Compound, Symmetry, Case, Method, Remark, Highest Γ-point phonon frequency [cm^-1], expt.
SrS₂ (strontium disulfide), Immm, -, DFT (r2SCAN), without LO-TO splitting, 487, "SrS2 (C2/c): highest zone-centre phonon = 474 cm⁻¹ (nanostructure, Raman)"
Pd₇In, I4/mmm, "uniaxial strain ∥ [100]: +3%, transverse dimensions constant", GFN1-xTB (tight binding), without LO-TO splitting, 175, -
Al₅N₂As₃, R3m, at the lattice parameters of Ga₅N₂As₃, DFT (r2SCAN), without LO-TO splitting, 683, -
ordered Mg₀.₃₇₅Hg₀.₁₂₅Zn₀.₅Se, P3m1, -, PET-MAD-S 1.6 (machine-learned potential), without LO-TO splitting, 328, -
ordered Ba₂SiSe₀.₅S₃.₅, P1, -, DFT (PBEsol), without LO-TO splitting, 529, -
YSeI, Pmmn, "-3% biaxial strain in the (001) plane, other dimensions held", DFT (LDA), without LO-TO splitting, 249, -
AlB₄P₅, R3m, -, DFT (PBEsol), without LO-TO splitting, 782, -
Al₂TaC₃, P-3m1, "(10-10)-plane biaxial strain: +2%, cell clamped out of plane", hybrid DFT (HSE06), without LO-TO splitting, 682, -
Al₄SnO₈, C2/m, -, DFT (r2SCAN), without LO-TO splitting, 873, -
ZrSn₂S₄Se₂, P3m1, 1 GPa, HSE06+D3(BJ), without LO-TO splitting, 369, -
Rb2CaCl2I2, I4/mmm, at 4.5 GPa, DFT (r2SCAN), without LO-TO splitting, 380, -
Pb₄CdSTe₄, R-3m, under uniaxial strain of +1% in the [1-100] direction, hybrid DFT (HSE06), without LO-TO splitting, 189, -
SiGe, Cm, at 3 GPa, PET-OMAD-S (machine-learned potential), without LO-TO splitting, 495, "Si0.5Ge0.5 (diamond-type random alloy, Fd-3m): highest zone-centre phonon = 490 cm⁻¹ (film, 300 K, Raman scattering)"
MoSSe, Cm, under biaxial strain of +0.75% in the (100) plane, r2SCAN+D3(BJ), without LO-TO splitting, 436, "MoSSe (Janus 2H-type monolayer, P3m1): highest zone-centre phonon = 441 cm⁻¹ (monolayer, 298 K, Raman)"
YMoN₃, Ama2, under biaxial strain of +1.5% in the (010) plane, DFT (r2SCAN), without LO-TO splitting, 922, -
Fr₂Ga₂As₂O, C2/m, -, DFT (PBEsol), without LO-TO splitting, 614, -